When Sn3Se2Te (P-3m1) (-1.5% biaxial strain in the (0001) plane) is calculated with SevenNet-0 (machine-learned potential), the cell volume per atom is 29 Å3/atom.
When BaHfZn2 (P4/mmm) (+2% uniaxial strain along [110]) is calculated with PBE, the D(E) averaged from about 0.2 eV below to about 0.2 eV above EF is 0.648 states/eV per atom and the applied uniaxial stress (σ > 0 for tension) is 1.831 GPa.
When rubidium gold selenide (RbAuSe) (No. 63) (+1.5% shear deformation between [001] and [010]) is calculated with PBE, the relative permittivity εr (electronic contribution, averaged over directions) is 4.424 and the directionally averaged long-wavelength refractive index is 2.103.
We ran rev-vdW-DF2 on InB₅N₄P₂ (No. 38) and found that its cell volume per atom is 13 Å3/atom.
We ran HSEsol on a freestanding sheet of zirconium sulfide (ZrS₂) and found that its electron affinity χ is 5.1 eV.
When hafnium zirconium chromium nitride (HfZrCrN₃) (No. 107) is calculated with PBEsol, the ρ0λ averaged over transport directions is 9.749 10⁻¹⁶ Ω m², the in-plane ρ0 × λ (⊥ c) is 7.573 10⁻¹⁶ Ω m² and the c-axis resistivity–mean free path product is 22.92 10⁻¹⁶ Ω m².
We ran r²SCAN+D3(BJ) on trigonal Se (No. 154) (external pressure of 1.5 GPa) and found that its calculated Eg^dir is 0.923 eV. Experimentally, Se (P3221) at ambient pressure has a smallest direct gap of 1.95 eV (at an unstated temperature).
When tin lead silicide (SnPbSi) (No. 156) is calculated with r²SCAN, the cell volume per atom is 32 Å3/atom.
We ran PET-OMAD-S (machine-learned potential) on η-AuSn₄ (No. 68) (biaxial ε∥ = -1.5%, (001) plane) and found that its cell volume per atom is 24 Å3/atom. Experiment gives unstrained AuSn4 (Aea2) a volume of 24.84 Å³/atom (diffraction).
We ran LDA on strontium bismuth tantalum oxide (Sr₂BiTaO₆) (No. 123) and found that its D(E) averaged from about 0.2 eV below to about 0.2 eV above EF is 0.114 states/eV per atom.
When ordered Ga₀.₅Al₀.₅Sb (No. 31) is calculated with r²SCAN, the heat of formation is -0.2 eV/atom.
We ran PBE on the Hf-Ni-Al compound Hf₂Ni₂Al (No. 127) (biaxial ε∥ = +1.6%, (001) plane) and found that its D(E) averaged from about 0.2 eV below to about 0.2 eV above EF is 0.606 states/eV per atom, its elastic strain energy is 4.124 meV atom⁻¹ and its half-trace of the in-plane stress tensor (compression negative) is 2.942 GPa.
We ran PBE on ordered GaP₀.₇₅Sb₀.₂₅ (No. 38) and found that its cell volume per atom is 23 Å3/atom.
We ran r²SCAN on hcp La (No. 194) (biaxial ε∥ = +1.6%, (0001) plane) and found that its cell volume per atom is 39 Å3/atom. As measured, unstrained La (Fm-3m) has a volume of 37.30 Å³/atom (diffraction).
We ran PET-MAD-S 1.6 (machine-learned potential) on strontium lead titanium oxide (Sr₂PbTi₃O₉) (No. 123) (biaxial ε∥ = +1%, (001) plane) and found that its elastic strain energy is 2.589 meV atom⁻¹ and its half-trace of the in-plane stress tensor (compression negative) is 3.397 GPa.
We ran PW91 on RbLaZr2O6 (Amm2) and found that its calculated Eg^dir is 3.480 eV.
When zinc-blende AlSb (uniaxial strain ε = -0.8% along [110]) is calculated with r²SCAN, the calculated Eg^dir is 2.015 eV. Measurements on unstrained AlSb (F-43m) find a smallest direct gap of 2.3 eV.
We ran MACE-MPA-0 (machine-learned potential) on tungsten molybdenum nitride (WMo₂N₃) (No. 164) (uniaxial strain ε = -2% along [1-100]) and found that its cell volume per atom is 10 Å3/atom.
When Hf₂Ti₆CN₃ (No. 12) is calculated with r²SCAN, the shortest Ti nearest-neighbour distance is 2.091 Å and the distance from Ti to its farthest first-shell neighbor is 2.164 Å.
When gallium aluminum antimonide (GaAl₂Sb₃) (No. 156) (external pressure of 2 GPa) is calculated with PBEsol, the unit-cell parameter a is 4.300 Å, the c lattice constant is 10.53 Å, the mass per unit volume is 4.816 g/cm3, the average nearest-neighbour interatomic distance is 2.629 Å, the shortest Al nearest-neighbour distance is 2.634 Å and the distance from Al to its farthest first-shell neighbor is 2.642 Å.
When lithium gold oxide (LiAuO) (No. 70) (uniaxial strain ε = -0.75% along [100]) is calculated with MACE-MPA-0 (machine-learned potential), the elastic strain energy is 0.203 meV atom⁻¹ and the applied uniaxial stress (σ > 0 for tension) is -0.657 GPa.
We ran PBE on Mn3Ir (P63/mmc) and found that its calculated electronic band gap is 0.0 eV. When Mn3Ir (L12 (AuCu3 type), Pm-3m) is measured, the band gap is 0 eV (metallic, no gap).
When tungsten molybdenum vanadium sulfide (WMo₂VS₈) (No. 44) (biaxial ε∥ = -2.4%, (010) plane) is calculated with LDA, the D(E) averaged from about 0.4 eV below to about 0.4 eV above EF is 0.281 states/eV per atom, the elastic strain energy is 18.43 meV atom⁻¹ and the half-trace of the in-plane stress tensor (compression negative) is -7.705 GPa.
We ran GFN1-xTB (tight binding) on WMoS4 (P-6m2) (+4.5% biaxial strain in the (0001) plane, other dimensions held) (remark: doubtful: it relaxed to a cell whose proportions differ from the given one's by over 8%) and found that its elastic strain energy is 44.05 meV atom⁻¹ and its half-trace of the in-plane stress tensor (compression negative) is 8.316 GPa.
When indium bismuth telluride (In₂Bi₂Te₃) (No. 166) is calculated with PBE+D3(BJ), the heat of formation is -0.2 eV/atom.
When In₂Ga₂N₃As (No. 6) (uniaxial strain ε = +1.5% along [100]) is calculated with HSE06 (remark: doubtful: the step to a band edge, which was taken from another method's bands, may not hold here), the calculated electronic band gap is 0.0 eV.
We ran PBE on ordered Hf₀.₅Ti₀.₅Si₂ (No. 38) (uniaxial strain ε = +2.4% along [100]) and found that its D(E) averaged from about 0.2 eV below to about 0.2 eV above EF is 0.241 states/eV per atom.
When thallium copper oxide (Tl₃Cu₅O₄) (No. 5) is calculated with r²SCAN, the cell volume per atom is 18 Å3/atom.
When zirconium silicide (ZrSi₂) (No. 139) is calculated with PBEsol, the D(E) averaged from about 0.2 eV below to about 0.2 eV above EF is 0.784 states/eV per atom and the average electron speed at the Fermi level is 4.659 10⁵ m/s.
When H₂ZnSO₅ (No. 2) (biaxial ε∥ = -3.6%, (100) plane) is calculated with PBEsol+D3(BJ) (remark: doubtful: the differences between the cells may be largely numerical noise or rounding), the electron band mass is 0.47 m0.
We ran MACE-MPA-0 (machine-learned potential) on SiZr₃O₈ (No. 115) and found that its heat of formation is -3.0 eV/atom.
We ran PBEsol on a freestanding sheet of AlCoP₂S₆ and found that its net spin moment is 0.2 Bohr magnetons per atom.